Calculated properties

[MACE-MPA-0 (machine-learned potential)] Li3Nb3Fe2OsSn3 (No. 44): bulk modulus = 163 GPa
[Stillinger-Weber (force field)] CdHg4S4Se (R3m): lowest optical phonon at the zone centre (negative if imaginary) = 32.07 cm⁻¹
[LAK] Hf3Zn2In (No. 123): volume = 19.8 Å³ per atom
[optB88-vdW] CsLiGeF6 (No. 149), (0001) biaxial strain, ε = -1.5%: volume = 16.5 Å³ per atom
[r2SCAN] elpasolite K2LiAlF6: lattice constant a = 7.797 Å, density = 3.168 g/cm³, mean distance to the nearest neighbour = 2.034 Å [experiment: a = 7.865 Å (cubic elpasolite, high-pressure form); K2LiAlF6 (high-temperature form, P3m1): density 2.998 g/cm³ (single crystal, X-ray density, X-ray diffraction)]
[r2SCAN] Hf3TiC2N2 (P-6m2): resistivity from phonons at 300 K (in the basal plane) = 60.88 μΩ cm, resistivity from phonons at 300 K (along c) = 30.20 μΩ cm, electron-phonon coupling constant λ = 0.573, electrons' mean free path at 300 K = 4.447 nm
[PBEsol] MoPtCu (P-6m2) (remark: without LO-TO splitting): highest zone-center phonon frequency = 265 cm⁻¹
[PBEsol] AgAlO2 (No. 33), uniaxial strain ε = +3% along [001] (remark: without LO-TO splitting): highest zone-center phonon frequency = 822 cm⁻¹ [experiment: unstrained AgAlO2 (3-layer polytype, R-3m): highest zone-centre phonon 711 cm⁻¹ (powder, Raman)]
[r2SCAN] CaCdC2N4 (R-3m), 2 + 2 superlattice: density = 3.470 g/cm³, mean distance to the nearest neighbour = 1.527 Å, lattice constant a = 3.622 Å, lattice constant c = 58.78 Å, mean distance from Cd to its 6 nearest neighbours = 2.399 Å, mean distance from Ca to its 6 nearest neighbours = 2.443 Å
[r2SCAN] Ba3Ca3Se5S (No. 8) (remark: doubtful): mean electron effective mass = 0.42 electron masses
[PBEsol+DMFT] Zr3NbC2N2 (No. 187): largest lasting moment of a d shell in the paramagnet = 0.066 μB, largest instantaneous moment of a d shell = 1.653 μB, mass enhancement of the quasiparticles = 1.012
[PBEsol] Zr5TiO3 (P31m): bulk modulus = 175 GPa